compound	space group	system	experiment	functional	remark	ΔE_f [eV/atom]
Ca2 Mo1 O8 W1	#82	-	-	RPBE	doubtful: it includes the strain energy of another functional's geometry	-2.44
Bi1 Sb1 Te3	#10	-	-	r2SCAN+rVV10	doubtful: it includes the strain energy of another functional's geometry	-0.19
Ge2Si	C2/m	-	-	DFT (PBE)	-	0.02
monoclinic GaAlO₃	-	-	-	DFT-LDA	-	-2.86
Hf2 Mg1 O5	#63	-	-	r2SCAN meta-GGA	-	-3.67
Li6 Nb2 O6 Ta1	#162	-	-	DFT (PBE)	doubtful: it includes the strain energy of another functional's geometry	-1.71
Al1 As2 Ga2 P1	#6	-	-	rSCAN	doubtful: it includes the strain energy of another functional's geometry	-0.55
Li₂GeO₃ (lithium metagermanate)	#36	-	-	MACE-MPA-0 (machine-learned potential)	-	-2.11
Ca1 I8 Pb3	#164	-	-	PET-MAD-S 1.6+D3(BJ) (machine-learned potential)	-	-1.28
Bi3 Ga2 In1	#119	-	-	DFT (PBE)	-	0.02
ZnCd2Hg3S3Te3	Cm	-	-	r2SCAN meta-GGA	-	-0.40
cubic CsSnBr3	Pm-3m	-	-	PET-OMat-S (machine-learned potential)	-	-1.37
Na2BiNbO6	Fm-3m	-	-	PW91	doubtful: it includes the strain energy of another functional's geometry	-1.75
Ag5 P1 S4	#36	-	-	SevenNet-0 (machine-learned potential)	-	-0.08
In6Ga2As7N	Pm	-	-	DFT (PBEsol)	-	-0.10
Al3 In1	#221	-	-	DFT (PBE)	-	0.16
Pd2 Se3 Te1	#4	-	-	DFT (PBEsol)	-	-0.30
Al3 Ga1 O6	#148	-	-	SCAN	doubtful: it includes the strain energy of another functional's geometry	-3.08
Au7 Cu1	#225	-	-	MACE-MPA-0 (machine-learned potential)	-	0.01
Ag1 Cu3 I4	#215	-	-	MACE-MPA-0 (machine-learned potential)	-	-0.30
In3Al2GaN6	P31m	-	-	PBEsol+D3(BJ)	doubtful: it includes the strain energy of another functional's geometry	-0.54
S4 Sn1 W1	#74	-	-	DFT (PBEsol)	-	-0.48
Ba1 Ge1 Sc1 Si1	#38	-	-	MACE-MPA-0 (machine-learned potential)	-	-0.48
Hf2 S10 Ti2 Zr1	#5	two-dimensional crystal, 1 layer	-	MACE-MPA-0+D3(BJ) (machine-learned potential)	-	-1.46
1T-tin(IV) selenide	-	-	formation enthalpy = -121.34 kJ/mol	PET-OMat-S+D3(BJ) (machine-learned potential)	-	-0.38
Ag4 In1 Y1	#216	-	-	DFT (PBE)	doubtful: it includes the strain energy of another functional's geometry	-0.18
ScNi6C2S2	Pm	-	-	PET-OMat-S (machine-learned potential)	-	-0.19
FeAl	Pm-3m	-	formation enthalpy = -50 kJ/mol (thermochemical measurement)	DFT (PBE)	-	-0.34
L10 NiCu	P4/mmm	-	-	r2SCAN meta-GGA	doubtful: it includes the strain energy of another functional's geometry	0.09
Cd1 Cl1 H1 O1	#186	-	formation enthalpy = -119 kcal/mol (298 K)	DFT (PBEsol)	-	-1.16
rock-salt vanadium monocarbide	-	-	formation enthalpy = -100 kJ/mol (fcc metal sublattice, 298 K)	PET-OMat-S (machine-learned potential)	-	-0.48
Hf1 S4 Sn1	#74	-	-	MS2	doubtful: it includes the strain energy of another functional's geometry	-1.01